Simulation summary

In experiments on unstrained Sr2TiO4 (I4/mmm), the highest zone-centre phonon is 578 cm⁻¹ (powder, Raman). PBEsol predicts that Ruddlesden-Popper Sr2TiO4 in I4/mmm (+1.2% shear strain between [110] and [001]) (remark: without LO-TO splitting) has a highest zone-center phonon of 558 cm⁻¹.

PBEsol predicts that orthorhombic Cu$_{3}$AsS$_{4}$ in Pmn2$_{1}$ (+1% biaxial strain parallel to (100), zero out-of-plane strain) (remark: without LO-TO splitting) has a highest zone-center phonon of 332 cm⁻¹.

PBEsol predicts that orthorhombic Ca$_{4}$SSe$_{3}$ in Cmmm ((001)-plane biaxial strain: -3.6%) (remark: without LO-TO splitting) has a highest zone-center phonon of 281 cm⁻¹.

PBEsol gives rhombohedral Sc$_{2}$SiSe in R$\bar{3}$m (remark: without LO-TO splitting) a highest zone-center phonon of 357 cm⁻¹.

HSE06 gives tetragonal bismuth tantalate (BiTaO$_{4}$) in I4$_{1}$/a (remark: without LO-TO splitting) a highest zone-center phonon of 822 cm⁻¹.

PBEsol predicts that antiperovskite La3AlN in Pm-3m (remark: without LO-TO splitting) has a highest zone-center phonon of 323 cm⁻¹.

r²SCAN gives hexagonal W$_{3}$Te$_{4}$ in P6$_{3}$/m (uniaxial strain ε = +3% along [1$\bar{1}$00]) (remark: without LO-TO splitting) a highest zone-center phonon of 211 cm⁻¹.

LDA gives monoclinic PbCdBr$_{2}$I$_{2}$ in C2/m (sheared by +1.12% between the [010] and [001] axes) (remark: without LO-TO splitting) a highest zone-center phonon of 142 cm⁻¹.